Calculated properties

Task: estimate the Boltzmann equation in r2SCAN+D3 result for VZrCl6 (P-31c, trigonal) (temperature: 300).
Answer: average phonon broadening relative to mode frequency at 300 K from the BTE with the r2SCAN functional 1.83 % and proportion of κ_L due to wave-like phonon tunnelling at 300 K (Boltzmann equation, r2SCAN) 6.29 %

Q: What does r²SCAN give for the (001) surface plane of CoCaBaN2 (C2/m, monoclinic)?
A: The workfunction is 1.70 eV.

Task: estimate the r²SCAN result for NbGeSb (P4/nmm, tetragonal).
Answer: enthalpy of formation -0.37 eV/atom

Task: estimate the r²SCAN result for Bi3Y4Te (I4/mmm, tetragonal).
Answer: mass density 7.43 g cm⁻³, ΔE vs. competing phases -2 meV per atom, cohesion energy 4.46 eV/atom and electronic DOS g(E_F) 0.26 per eV per atom

Task: estimate the r²SCAN result for Sc5O2 (C2/c, monoclinic).
Answer: largest site-resolved magnetic moment 0.27 Bohr magnetons, J_s 0.00 T, abs(P(E_F)) 0.00 % and energy of the lowest non-ferromagnetic order relative to the ferromagnetic state -45 meV per magnetic atom

Q: What does r2SCAN with the gap of HSE06, with independent particles give for CsSbO3 (R-3, rhombohedral)?
A: The extinction coefficient k of the film at 365 nm is 0.00 and the index of refraction of the film at 365 nm is 1.85.

Task: estimate the Boltzmann equation in the hybrid HSE06 result for Lu2GeO5 (C2/c, monoclinic).
Answer: fractional contribution of the wave-like channel to κ_ph at T = 300 K (BTE, HSE06 force constants) 12.84 %, κ_ph anisotropy ratio (max/min, 300 K, HSE06-BTE) 1.38, smallest eigenvalue of the HSE06 κ_l tensor at 300 K 2.67 W m-1 K-1, average fractional linewidth Γ/ω at T = 300 K from the HSE06 phonon BTE 2.22 % and orientationally averaged κ_ph at T = 300 K from the BTE with HSE06 force constants 3.15 W m-1 K-1

Q: What does r²SCAN give for TiGe (P213, cubic) (non-spin-polarized)?
A: The average volume per atom is 16.3 Å3/atom.

Task: estimate the r²SCAN result for Hf2Ni3P3 (Pnma).
Answer: compression modulus 190 GPa

Q: What does r²SCAN give for Ag3BO3 (R-3c, rhombohedral)?
A: The r2SCAN electronic dielectric constant is 5.13.

Q: What does r²SCAN give for Rh6LaGe4 (P-6m2, hexagonal)?
A: The mass density is 10.04 g cm⁻³, the ΔE vs. competing phases is -41 meV per atom, the cohesion energy is 5.52 eV/atom and the electronic DOS g(E_F) is 0.34 per eV per atom.

Task: estimate the r²SCAN result for Cu4TiSi3 (P4/mmm, tetragonal).
Answer: enthalpy of formation -0.15 eV/atom

Task: estimate the r2SCAN, Reuss's bound at 300 K result for Al2Ni6Y3 (Im-3m, cubic).
Answer: bulk modulus in the Reuss approximation at T = 300 K from the r2SCAN meta-GGA 104.9 GPa

Q: What does r2SCAN, for the best-conducting or the mean polarisation give for CoGa4 (R-3m)?
A: The lowest plasmon energy for the most conductive or the average polarisation is 14.55 eV.

Q: What does r2SCAN+rVV10 give for the (100) surface plane of SnSe (I4mm, tetragonal) (remark: perhaps lowered by a distortion)?
A: The specific surface energy is 0.35 J/m^2.

Task: estimate the HSE result for HfO2 (P42/nmc, tetragonal).
Answer: average volume per atom 11.1 Å3/atom
Measurements on HfO2 (P21/c) find a volume of 11.53 Å³/atom (diffraction).

Task: estimate the r²SCAN result for Bi3Mo2AsO12 (P1).
Answer: shear elastic modulus 36 GPa and elastic modulus (E) 87 GPa

Q: What does r2SCAN+rVV10 give for GaCdBa3 (Cmcm, orthorhombic)?
A: The average volume per atom is 40.4 Å3/atom.

Task: estimate the HSE result for CdAlBiTe (Pmn21).
Answer: calculated electronic band gap 0.71 eV

Task: estimate the r²SCAN result for the (012) surface plane of GaPSe2S2 (P222, orthorhombic).
Answer: specific surface energy 0.21 J/m^2

Task: estimate the r²SCAN result for the (210) surface of Tb3GaC (Pm-3m).
Answer: specific surface energy 1.35 J/m^2

Task: estimate the r2SCAN0 result for Au2O3 (Fdd2, orthorhombic) (non-spin-polarized).
Answer: calculated electronic band gap 3.62 eV

Q: What does r²SCAN give for the (011) surface plane of CuTi4O2 (Cmcm, orthorhombic)?
A: The specific surface energy is 2.01 J/m^2.

Task: estimate the r²SCAN result for CaHgZn2O4 (I-42m).
Answer: net magnetization 0.00 μB per atom

Q: What does r2SCANh give for MoSb14O24 (P1, triclinic)?
A: The enthalpy of formation is -1.40 eV/atom.

Task: estimate the r2SCAN, harmonic result for Co4Tc3Si (I4/mmm, tetragonal).
Answer: ω_max (r2SCAN) 347 cm^-1, r2SCAN minimum phonon frequency ω_min over cell-doubling modes (< 0 if imaginary) 25 cm^-1, r2SCAN ratio of the top to the bottom of the first phonon gap (1 if gapless) 1 and harmonic ρc_v(298 K) from r2SCAN 3.09 MJ/(m³·K)

Q: What does the Bethe-Salpeter equation (on r2SCAN's bands) give for wolframite-type TaScO4 (P2/c, monoclinic)?
A: The Bethe-Salpeter binding energy E_b of the first singlet exciton is 0.872 eV, the exciton singlet–triplet splitting is 104.0 meV, the offset above S_1 of the lowest singlet exciton that is not optically dark is 111 meV and the energy offset ΔE of the lowest optically bright exciton from the lowest singlet state is 176 meV.

Q: What does an optimally tuned hybrid with spin-orbit coupling give for Cd2SeS (I-42d, tetragonal)?
A: The calculated electronic band gap is 2.26 eV.

Q: What does GGA-PBEsol give for ThLa (P4/mmm, tetragonal)?
A: The resistivity of a square wire of width 8 nm at 300 K is 44.6 micro-ohm cm.

Task: estimate the r²SCAN result for AgPS (Pnma, orthorhombic).
Answer: compression modulus 61 GPa

Q: What does AMSET without the carriers' screening of phonons (r2SCAN's bands fitted to HSE06's, with spin-orbit coupling) give for Li2MgHfS4 (C2/m) (temperature: 600, bands: hse06, carriers: electrons, doping: 19)?
A: The Seebeck coefficient calculated with AMSET at 600 K and an electron concentration of 10¹⁹ cm⁻³ is -360 μV/K, the peak n-type thermoelectric power factor S²σ at 600 K from AMSET is 4.4 μW/(cm K²), the (S²σ)_max along the best-performing axis (n-type, T = 600 K, AMSET) is 12.4 μW/(cm K²), the n-type power factor anisotropy at 600 K (AMSET, best-axis peak over worst-axis value at the same doping) is 214.8 and the maximum figure of merit zT under electron doping at 600 K using an assumed lattice thermal conductivity is 0.22.

Q: What does r²SCAN give for Ru2MgSi2 (I4/mmm, tetragonal)?
A: The mass density is 5.99 g cm⁻³, the ΔE vs. competing phases is 33 meV per atom, the cohesion energy is 5.27 eV/atom and the electronic DOS g(E_F) is 0.19 per eV per atom.